DFT results

Within r2SCAN, a neutral yttrium monovacancy (V_Y) in rock salt YS (Y-rich) is found to have a formation enthalpy of 1.05 eV.
trigonal Sr2SF2 (No. 164) was studied in r2SCAN, where its high-frequency dielectric constant ε∞ (r2SCAN) equals 3.03.
the orthorhombic LaPdIn2 (170) surface (No. 63) was studied in LDA, where its surface energy σ equals 1.07 J/m².
Within r2SCAN+U, triclinic NiSnF4 (No. 2) is found to have a ΔHf of -2.34 eV per atom.
A neutral oxygen monovacancy (V_O) in hexagonal Ba3SrNb2O9 (No. 176) (O-rich) was studied in r2SCAN, where its formation enthalpy equals 5.64 eV.
Within r2SCAN+rVV10, monoclinic ZrSnF6 (No. 13) is found to have an atomic volume of 13.4 Å3/atom. In the lab, it shows a volume of 13.83 Å³/atom (295 K, diffraction).
Within HSE06, orthorhombic CaMg14CrO16 (No. 47) (remark: the magnetic order is undecided) is found to have a maximum atomic magnetic moment μ_max of 3.07 μB, a spontaneous magnetization of 0.15 T and a FM stabilisation energy against the most favourable competing order of 0.0 meV per magnetic atom.
the monoclinic Cu5Sn2Te7 (31-1) surface (No. 5) was studied in r2SCAN, where its surface energy σ equals 0.37 J/m².
the cubic Ca3InO (100) surface (No. 221) was studied in RPBE (remark: on the Ca2O side of (100), with the saddle 0.22 eV below the gas), where its RPBE activation energy for H2O dissociation from the gas phase equals 0.00 eV.
Within r2SCAN, cubic MnRhBe2 (No. 225) is found to have a maximum atomic magnetic moment μ_max of 3.31 μB, a spontaneous magnetization of 0.92 T, a magnitude of the spin polarisation of the Fermi-level density of states of 48 % and a FM stabilisation energy against the most favourable competing order of 49 meV per magnetic atom.
orthorhombic CeNi2Cu2Al (No. 65) was studied in r2SCAN, where its shear elastic modulus equals 49 GPa and its E equals 130 GPa.
Within DD-RSH-CAM with spin-orbit coupling, NaInO2 (R-3m) is found to have a theoretical bandgap energy of 5.10 eV. When NaInO2 (R-3m) is measured, the optical gap is 3.85 eV (from a Tauc plot, at an unstated temperature, by diffuse reflectance, on a powder).